At the r2SCAN level, Ga (Cmce) (at p = 8 GPa) (remark: without LO-TO splitting) shows a highest phonon wavenumber at q = 0 (without LO–TO splitting) of 286 cm^-1. In the lab, Ga (Cmce) at ambient pressure shows a highest zone-centre phonon of 246 cm⁻¹ (Raman scattering). According to PBE+D3(BJ), 1T-HfSe2 (P-3m1) (uniaxial strain ∥ [11-20]: -1.5%, transverse dimensions constant) (remark: without LO-TO splitting) has a highest phonon wavenumber at q = 0 (without LO–TO splitting) of 224 cm^-1.